Simulation summary

Li3La5Ti6Nb2O26 [P2] by r2SCANh (remark: without LO-TO splitting) -> top zone-centre optical mode 921 1/cm
Sr3Ga2O6 [R-3] by r2SCANh (remark: without LO-TO splitting) -> top zone-centre optical mode 819 1/cm
LiFeGe2O6 [C2/c] by r2SCAN+U (remark: without LO-TO splitting) -> top zone-centre optical mode 846 1/cm
Cs2Mg3Te4 [Ibam, #72] by r2SCANh (remark: without LO-TO splitting) -> top zone-centre optical mode 308 1/cm
Ga2SiS [I-42d, #122] by r2SCANh (remark: without LO-TO splitting) -> top zone-centre optical mode 418 1/cm
HgSc2O4 [Fd-3m, #227] by r2SCANh (remark: without LO-TO splitting) -> top zone-centre optical mode 638 1/cm
alpha-Bi2Mo3O12 by HSE06 (remark: without LO-TO splitting) -> top zone-centre optical mode 1029 1/cm
Ba3SiO5 [I4/mcm, #140] by HSE06 (remark: without LO-TO splitting) -> top zone-centre optical mode 905 1/cm
Ag2Al2Te3Se [C2] by HSEsol (remark: without LO-TO splitting) -> top zone-centre optical mode 348 1/cm
ScV2O6 [Cm, #8] by r2SCAN+U (remark: without LO-TO splitting) -> top zone-centre optical mode 882 1/cm
NaInSe2 [Fd-3m, #227] by r2SCAN+rVV10 (remark: without LO-TO splitting) -> top zone-centre optical mode 202 1/cm
alpha-NiMoO4 by r2SCAN+U (remark: without LO-TO splitting) -> top zone-centre optical mode 986 1/cm [observed: highest zone-centre phonon = 961.7 cm⁻¹ (single crystal, 295 K, Raman spectroscopy)]
SrNb2O6 [P21/c, #14] by r2SCANh (remark: without LO-TO splitting) -> top zone-centre optical mode 908 1/cm
LT-ZrMo2O8 by r2SCANh (remark: without LO-TO splitting) -> top zone-centre optical mode 1038 1/cm
α-Ga4GeO8 [C2/m] by r2SCANh (remark: without LO-TO splitting) -> top zone-centre optical mode 839 1/cm
ZnWO4 [P2/c] by r2SCANh (remark: without LO-TO splitting) -> top zone-centre optical mode 923 1/cm [observed: highest zone-centre phonon = 906.9 cm⁻¹ (wolframite, 298 K, highest Raman-active mode, Ag; infrared modes not listed, Raman spectroscopy)]
Cd2O(OH)2 [P-3m1] by r2SCAN+D4 (remark: without LO-TO splitting) -> top zone-centre optical mode 3802 1/cm
Ruddlesden-Popper Ba2ZrO4 [I4/mmm, #139] by r2SCAN0 (remark: without LO-TO splitting) -> top zone-centre optical mode 553 1/cm
Al4GeO8 [C2/m] by HSE06 (remark: without LO-TO splitting) -> top zone-centre optical mode 917 1/cm
ordered In0.5Al0.5N [Pna21, #33] by r2SCAN (remark: without LO-TO splitting) -> top zone-centre optical mode 736 1/cm
NaSmS2 [R-3m] by HSEsol (remark: without LO-TO splitting) -> top zone-centre optical mode 272 1/cm
ordered Mg0.5Zn0.5S [Pna21, #33] by r2SCANh (remark: without LO-TO splitting) -> top zone-centre optical mode 365 1/cm
Li3SbSe4 [Pmn21, #31] by r2SCANh (remark: without LO-TO splitting) -> top zone-centre optical mode 370 1/cm
Li2PbF6 [P-31m] by PBE0 (remark: without LO-TO splitting) -> top zone-centre optical mode 531 1/cm
Bi3AsTe6 [R3m] by r2SCAN+rVV10 (remark: without LO-TO splitting) -> top zone-centre optical mode 174 1/cm
Cd3PI3 [Pm, #6] by r2SCANh (remark: without LO-TO splitting) -> top zone-centre optical mode 341 1/cm
B4 MgS by r2SCAN (remark: without LO-TO splitting) -> top zone-centre optical mode 342 1/cm [observed: MgS (Fm-3m): highest zone-centre phonon = 240 cm⁻¹ (infrared spectroscopy)]
wurtzite-derived ZnTiN2 by r2SCAN (remark: without LO-TO splitting) -> top zone-centre optical mode 771 1/cm
GdTiSbO6 [P312, #149] by r2SCAN+U (remark: without LO-TO splitting) -> top zone-centre optical mode 687 1/cm
Ba2Ta2O7 [Cmcm, #63] by r2SCAN (remark: without LO-TO splitting) -> top zone-centre optical mode 866 1/cm
GaSbO4 [Cmmm, #65] by r2SCANh (remark: without LO-TO splitting) -> top zone-centre optical mode 815 1/cm
CsGaS3 [P21/c, #14] by r2SCAN (remark: without LO-TO splitting) -> top zone-centre optical mode 492 1/cm